First-principles data

| Crystal | Symmetry | Case | Functional | Atomic volume [Å³ per atom] | observed |
|---|---|---|---|---|---|
| rhombohedral Hf$_5$Al$_2$C$_3$ | R$\bar{3}$m, rhombohedral | (0001)-plane biaxial strain: -3.6% | SevenNet-0 (machine-learned potential) | 15.5 | - |
| EuNi2Ge2 | I4/mmm | - | PBE | 17.2 | - |
| simple cubic elemental antimony | - | - | MACE-MPA-0 (machine-learned potential) | 30.0 | volume 31.55 Å³/atom (diffraction) |
| orthorhombic hafnium dioxide | Pca2$_1$, orthorhombic | under 7.5 GPa | r2SCAN | 10.6 | HfO2 (P21/c) at ambient pressure: volume 11.53 Å³/atom (diffraction) |
| hexagonal ZrWC$_2$ | P$\bar{6}$m2, hexagonal | - | PET-OMat-S (machine-learned potential) | 11.9 | - |
| hexagonal SiSn | P6$_3$mc, hexagonal | initial space group P63mc, form 2 | LDA | 25.8 | - |
| CaLaSn6 | P4/mmm | - | PBEsol | 26.1 | - |
| trigonal W$_4$S$_5$Se$_3$ | P3m1, trigonal | (0001)-plane biaxial strain: -1% | MACE-MPA-0+D3(BJ) (machine-learned potential) | 18.4 | - |
| MoSi2-type TaNi$_2$ | - | - | PET-MAD-S 1.6 (machine-learned potential) | 12.9 | volume 13.11 Å³/atom (diffraction) |
| orthorhombic TaWRu | Amm2, orthorhombic | - | r2SCAN | 15.9 | - |
| VN | Fm-3m | - | r2SCAN | 8.6 | volume 8.82 Å³/atom (293 K, diffraction) |
| KBaInP2 | P-4m2 | - | LDA | 35.7 | - |
| orthorhombic InGa$_2$AlP$_4$ | Amm2, orthorhombic | (100)-plane biaxial strain: -1% | GFN1-xTB (tight binding) | 22.6 | - |
| monoclinic AsGa$_2$AlN$_4$ | Pm, monoclinic | - | PET-MAD-S 1.6 (machine-learned potential) | 11.8 | - |
| trigonal In$_2$AlNP$_2$ | P3m1, trigonal | under 4.5 GPa | r2SCAN+rVV10 | 19.2 | - |
| rhombohedral Zr$_3$Ge$_3$N$_8$ | R3, rhombohedral | - | PET-OMAD-S (machine-learned potential) | 12.4 | - |